Calculated properties

compound & space group & case & functional & atomic volume [Å^3/atom] & experiment \\
\hline
BaFBr & No. 216 & under 4 GPa & SevenNet-0+D3(BJ) (machine-learned potential) & 26.9 & BaFBr (P4/nmm) at ambient pressure: volume = 25.20 Å³/atom (diffraction) \\
TaMo2 & No. 69 & -0.75% biaxial strain parallel to (001) & EAM (force field) & 16.1 & - \\
Ge2Al2S5 & No. 164 & - & rev-vdW-DF2 & 19.0 & - \\
LiInIr4O8 & No. 216 & - & DFT-PBE & 12.5 & - \\
CuMn2AsSe4 & No. 8 & +2% biaxial strain parallel to (001) & DFT-PBEsol & 22.9 & - \\
Cd5HgS3Te3 & P3m1 & - & DFT-r2SCAN & 30.3 & - \\
ordered CdS0.4Se0.2Te0.4 & No. 119 & - & SevenNet-l3i5 (machine-learned potential) & 30.7 & - \\
ordered PbS0.5Se0.5 & No. 74 & - & DFT-PBEsol & 27.1 & - \\
α-Sn & Fd-3m & - & AM05 & 35.6 & volume = 34.19 Å³/atom (diffraction) \\
ordered GaP0.5Sb0.5 & No. 115 & - & DFT (LDA) & 23.5 & - \\
Ni3Co3Sn2 & Pmm2 & - & PET-OMat-S (machine-learned potential) & 13.0 & - \\
TlFeF4 & No. 15 & - & PBE+U & 16.2 & - \\